Computed values

* BaZnO2 (Cmcm): rigid-ion Morse (force field) volume per atom 15.5 Å3/atom [experiment: BaZnO2 (P3121): volume = 17.00 Å³/atom (diffraction)]
* Cu5Si (R32): r²SCAN volume per atom 11.5 Å3/atom
* ZrAl (P4/nmm): LAK volume per atom 20.0 Å3/atom
* ordered Ga0.2Al0.8N (I4/m), pressurized to 16 GPa: PET-OMat-S+D3(BJ) (machine-learned potential) volume per atom 8.0 Å3/atom